First-principles data

KHBr2 [No. 166] | r2SCAN meta-GGA | atomic volume: 36 Å3/atom
orthorhombic MgSiN2, ε_biax = -0.8% in the (001) plane | r2SCAN+D4 | atomic volume: 10 Å3/atom
WRu5Al4 [P4/mmm] | WC | atomic volume: 14 Å3/atom
beta-Sn, uniaxial strain ∥ [100]: +1% | DFT (PBEsol) | atomic volume: 27 Å3/atom [measured: unstrained Sn (I41/amd): volume 27.06 Å³/atom (298 K, diffraction)]
AgI [No. 164] | HSE06+D3 | atomic volume: 34 Å3/atom [measured: AgI (P6mm): volume 34.45 Å³/atom (diffraction)]
In2Te [P-3m1] | PET-OMAD-S (machine-learned potential) | atomic volume: 30 Å3/atom
NbWSi [No. 62] | SG4 | atomic volume: 15 Å3/atom
MgZnS2 [R3m], -3% biaxial strain in the (0001) plane | r2SCAN meta-GGA | atomic volume: 20 Å3/atom
MgTiAuPd [No. 216] | rVV10 | atomic volume: 17 Å3/atom
Pb2IrRhN2 [No. 47] | DFT-LDA | atomic volume: 18 Å3/atom
HfRhSi2 [No. 31] | TM | atomic volume: 15 Å3/atom
ScMo2B4 [No. 71] | optB88-vdW | atomic volume: 10 Å3/atom
VTaP2 [No. 26] | r2SCAN meta-GGA | atomic volume: 15 Å3/atom
Ag2In2Se3S [C2] | DFT (PBEsol) | atomic volume: 26 Å3/atom
LaCuS2 [No. 156] | optB88-vdW | atomic volume: 23 Å3/atom [measured: LaCuS2 (P21/c): volume 20.70 Å³/atom (diffraction)]
RbTlI2 [No. 160] | DFT-LDA | atomic volume: 42 Å3/atom
Sc3Al3N2O6 [No. 12] | DFT (PBEsol) | atomic volume: 11 Å3/atom
ScAg2Si2 [I4/mmm] | vdW-DF-C09 | atomic volume: 17 Å3/atom
RhAlBr6 [No. 5] | rVV10 | atomic volume: 27 Å3/atom
ScCu3In2O6 [P-3m1] | PET-MAD-S 1.6 (machine-learned potential) | atomic volume: 13 Å3/atom
Sr3Ca3CoCu2Al3 [No. 8], P = 0.5 GPa | HSE03+SOC | atomic volume: 31 Å3/atom
orthorhombic CsSnBr3 [Pnma] | HSE06 hybrid DFT | atomic volume: 39 Å3/atom
CeCuOTe [No. 129] | HSE06 hybrid DFT | atomic volume: 20 Å3/atom
Sc2TeSe [No. 187] | rSCAN | atomic volume: 23 Å3/atom
CrNi2Pd [No. 123] | MACE-MPA-0 (machine-learned potential) | atomic volume: 13 Å3/atom
BaY2O3 [No. 12] | optPBE-vdW | atomic volume: 16 Å3/atom
Mg2Pt5Cu [No. 139] | rVV10 | atomic volume: 16 Å3/atom
Ca2NCl [No. 166] | r2SCAN meta-GGA | atomic volume: 19 Å3/atom
Ba2N2H [No. 15] | AM05 | atomic volume: 20 Å3/atom
GeSi11 [No. 156] | DFT (PBEsol) | atomic volume: 20 Å3/atom
HfNiCuIn [No. 216] | optB86b-vdW | atomic volume: 16 Å3/atom
Cd2Hg3STe4 [No. 8] | PBEsol0+SOC | atomic volume: 32 Å3/atom